formula & space group & case & method & remark & result & expt. \\
\hline
V & Im$\bar{3}$m & - & MS2 & - & mean atomic volume 13.3 Å³ per atom & volume = 13.85 Å³/atom (300 K, diffraction) \\
Zn$_3$Pt$_2$ & P6$_3$/mmc & - & SevenNet-0 (machine-learned potential) & - & lowest optical-branch frequency at the BZ center (negative for an imaginary mode) 42.14 1/cm & - \\
rock-salt CaS & Fm-3m & - & DFT-PBE & - & computed E$_{gap}$ 2.38 eV & band gap = 4.4 eV (indirect) \\
zincblende GaAs & - & +2% biaxial strain in the (001) plane, other dimensions held & DFT (LDA) & - & ΔE vs. the undeformed cell 8.810 meV atom⁻¹; average in-plane stress (tensile positive) 3.040 GPa & - \\
Ba2ZnN2 & I4/mmm & -3% biaxial strain in the (100) plane, other dimensions held & DFT-PBEsol & - & computed min. direct gap 0.156 eV & - \\
WGe$_2$ & P6$_2$22 & - & DFT-PBEsol & - & DOS within ~0.2 eV of E$_F$ 0.296 states/eV per atom; polycrystalline shear modulus in the Voigt-Reuss-Hill approximation 106.0 GPa; VRH Young's modulus 268.0 GPa; elastic constant C$_{11}$ 316.3 GPa; elastic constant C$_{12}$ 88.56 GPa; elastic constant C$_{13}$ 135.0 GPa & - \\
Ni$_3$Pd$_2$Co & C2 & -3% uniaxial strain along [001] & MACE-MPA-0 (machine-learned potential) & doubtful & ΔE vs. the undeformed cell -24.96 meV atom⁻¹; applied uniaxial stress (σ > 0 for tension) 2.406 GPa & - \\
SnAu$_2$ & P6$_3$/mmc & on the lattice of Au2Ag & DFT-PBE & - & computed E$_{gap}$ 0.00 eV & - \\